DFT results

## rhombohedral LiAgTa2O6 (R3), -1% (0001) biaxial strain
DFT-PBEsol results
atomic volume: 11 Å³ per atom

## Ge2SnTiO6 (P4/mmm)
SevenNet-l3i5 (machine-learned potential) results
atomic volume: 12 Å³ per atom

## rhombohedral Sr2Ni6Au3 (R-3c)
DFT-PBE results
atomic volume: 18 Å³ per atom

## rhombohedral YCdInO4 (R3m), under 7.5 GPa pressure
r2SCAN+rVV10 results
atomic volume: 14 Å³ per atom

## tetragonal ZrZn2In (P4/mmm)
MACE-MPA-0 (machine-learned potential) results
atomic volume: 18 Å³ per atom

## cubic ordered Cd0.75Zn0.25S (P-43m)
DFT-PBEsol results
atomic volume: 23 Å³ per atom

## trigonal ordered ZnSe0.5Te0.5 (P3m1)
DFT-PBE results
atomic volume: 26 Å³ per atom

## tetragonal La3Sc3In2C2 (P-4m2)
DFT-PBEsol results
atomic volume: 23 Å³ per atom

## orthorhombic perovskite YGaO3
DFT-PBEsol results
atomic volume: 11 Å³ per atom

## rhombohedral ordered In0.2Ga0.6Al0.2P (R3m)
DFT-PBEsol results
atomic volume: 21 Å³ per atom

## cubic ordered BaHf0.25Zr0.75O3 (Im-3m), -2% (001) biaxial strain
DFT (LDA) results
atomic volume: 14 Å³ per atom

## In2GaAlSe6 (Cm)
MACE-MPA-0+D3(BJ) (machine-learned potential) results
atomic volume: 24 Å³ per atom

## wurtzite indium monoarsenide, -3% (0001) biaxial strain
GFN1-xTB (tight binding) results
atomic volume: 27 Å³ per atom
experimental value: unstrained InAs (F-43m): volume 27.79 Å³/atom (diffraction)

## tetragonal ordered SrHf0.5Zr0.5O3 (P4/mmm)
SevenNet-0 (machine-learned potential) results
atomic volume: 14 Å³ per atom

## Ti2N2O (Cmc21)
MACE-MPA-0 (machine-learned potential) results
atomic volume: 17 Å³ per atom

## orthorhombic SrScSn2Si2 (Amm2)
DFT-PBEsol results
atomic volume: 23 Å³ per atom

## monoclinic ordered In0.5Al0.5BN2 (Pm)
DFT (r2SCAN) results
atomic volume: 10 Å³ per atom

## orthorhombic Sn2CSi5 (Cmm2)
DFT-PBEsol results
atomic volume: 20 Å³ per atom

## Ta5W2C7 (R-3m)
DFT-PBE results
atomic volume: 11 Å³ per atom

## cubic CrSe2 (chromium diselenide) (Pa-3)
rev-vdW-DF2 results
atomic volume: 18 Å³ per atom

## monoclinic InAl2As3 (Cm)
DFT-PBEsol results
atomic volume: 25 Å³ per atom

## hexagonal ordered W0.5Mo0.5Co3 (P-6m2), under 5 GPa pressure
DFT-PBE results
atomic volume: 11 Å³ per atom

## tetragonal Cd7Si (P4/mmm)
DFT-PBE results
atomic volume: 22 Å³ per atom

## monoclinic ZnSiO3 (zinc metasilicate) (C2/m), -0.8% (010) biaxial strain
CHGNet 0.3.0 (machine-learned potential) results
atomic volume: 10 Å³ per atom
experimental value: unstrained ZnSiO3 (C2/c): volume 11.05 Å³/atom (diffraction)